DFT results

DFT-PBEsol gives substitutional antimony on the sulfur site in wurtzite cadmium(II) sulfide in P63mc (1 in 18) a lattice parameter along the a axis of 4.139 angstrom, a c of 6.810 angstrom, an average bond length at the dopant site (4 nearest neighbors) of 2.727 angstrom and a per-atom volume change ΔV/V_0 of 1.780 %.
DFT-PBEsol predicts that substitutional nitrogen on the oxygen site (3-fold site) in beta-K2SO4-type dibarium silicate (1 in 16) has a lattice parameter along the a axis of 7.563 angstrom, a cell length b of 5.775 angstrom, a c of 10.22 angstrom, an avg. dopant–NN distance of 1.726 angstrom and a per-atom volume change ΔV/V_0 of 0.628 %.
DFT-PBEsol gives Cl substituting for Te in a sheet of HfSTe (1 in 12) a lattice parameter along the a axis of 3.713 angstrom, a thickness between the outermost atoms of 3.272 angstrom, an average bond length at the dopant site (3 nearest neighbors) of 2.645 angstrom and a ΔA_atom/A_atom of -1.022 %.
PBE+D3(BJ) predicts that CdCl2-type NiI2 in R-3m (remark: not the ground state) has a lattice parameter along the a axis of 3.902 angstrom, a c of 19.36 angstrom, a ρ of 6.098 g cm⁻³, an average nearest-neighbor distance of 2.711 angstrom and an average interlayer spacing of 6.454 angstrom. Experimentally, NiI2 (R-3m) has a = 3.9 Å (rhombohedral layered, hexagonal setting, XRD) and a density of 5.834 g/cm³ (hexagonal).
DFT-PBEsol gives substitutional indium on the germanium site in tetragonal Ge1 Mg1 N4 Pb2 in I-4 (1 in 4) a lattice parameter along the a axis of 5.101 angstrom, a c of 9.524 angstrom, an average bond length at the dopant site (4 nearest neighbors) of 2.157 angstrom and a per-atom volume change ΔV/V_0 of 1.872 %.
DFT (r2SCAN) predicts that Co3Ni2Si10 in C2/m has a lattice parameter along the a axis of 12.49 angstrom, a cell length b of 3.765 angstrom, a c of 9.230 angstrom, a ρ of 5.052 g cm⁻³, an average nearest-neighbor distance of 2.288 angstrom and a lattice angle β of the conventional cell of 119.5 deg.
DFT-PBE gives tetragonal Be1 O2 Zn1 in I-42d a lattice parameter along the a axis of 4.302 angstrom and a c of 8.017 angstrom.
DFT-PBE gives substitutional indium on the tin site in rhombohedral Ca1 La2 O6 Sn1 in R-3 (1 in 4) a lattice parameter along the a axis of 6.025 angstrom, a c of 14.49 angstrom, an average bond length at the dopant site (6 nearest neighbors) of 2.183 angstrom and a per-atom volume change ΔV/V_0 of 1.175 %.
DFT-PBEsol gives substitutional carbon on the nitrogen site (next to 4 Sc and 2 Y) in tetragonal N2 Sc1 Y1 in P4/mmm (1 in 16) a lattice parameter along the a axis of 3.326 angstrom, a c of 4.672 angstrom, an average bond length at the dopant site (6 nearest neighbors) of 2.364 angstrom and a per-atom volume change ΔV/V_0 of 0.652 %.
DFT (r2SCAN) gives substitutional cobalt on the nickel site (site 2 of 3) in monoclinic Ni3 Pt1 Si4 in Pm (1 in 12) a lattice parameter along the a axis of 5.213 angstrom, a cell length b of 3.409 angstrom, a c of 5.710 angstrom, an average bond length at the dopant site (10 nearest neighbors) of 2.467 angstrom and a per-atom volume change ΔV/V_0 of -0.299 %.
DFT-PBEsol predicts that substitutional arsenic on the nitrogen site (next to 2 Hf and 4 Zr) in tetragonal ordered Hf0.5Zr0.5N in P4/mmm (1 in 16) has a lattice parameter along the a axis of 3.244 angstrom, a c of 4.586 angstrom, an average bond length at the dopant site (6 nearest neighbors) of 2.471 angstrom and a per-atom volume change ΔV/V_0 of 4.325 %.
DFT-PBEsol predicts that rhombohedral Al4 Cd1 in R-3m has a lattice parameter along the a axis of 2.879 angstrom and a c of 36.32 angstrom.
DFT-PBE gives tetragonal tin(II) fluoride in P41212 a lattice parameter along the a axis of 5.245 angstrom and a c of 8.461 angstrom.
PBE+D3(BJ) gives substitutional bismuth on the sulfur site (site 2 of 2) in trigonal Mo2 S2 Se1 Te1 in P3m1 (1 in 8) a lattice parameter along the a axis of 3.289 angstrom, a c of 12.79 angstrom, an average bond length at the dopant site (3 nearest neighbors) of 2.835 angstrom and a per-atom volume change ΔV/V_0 of 2.536 %.
rev-vdW-DF2 gives substitutional chromium on the tungsten site in hexagonal Ta1 Te4 W1 in P-6m2 (1 in 4) (remark: doubtful) a lattice parameter along the a axis of 3.602 angstrom, a c of 13.87 angstrom, an average bond length at the dopant site (6 nearest neighbors) of 2.676 angstrom and a per-atom volume change ΔV/V_0 of -0.826 %.
DFT-PBE predicts that TiCo6Ge6 in P6/mmm has a lattice parameter along the a axis of 5.033 angstrom, a c of 7.700 angstrom, a ρ of 8.232 g cm⁻³, an average nearest-neighbor distance of 2.444 angstrom and a separation of the closest pair of atoms of 2.405 angstrom.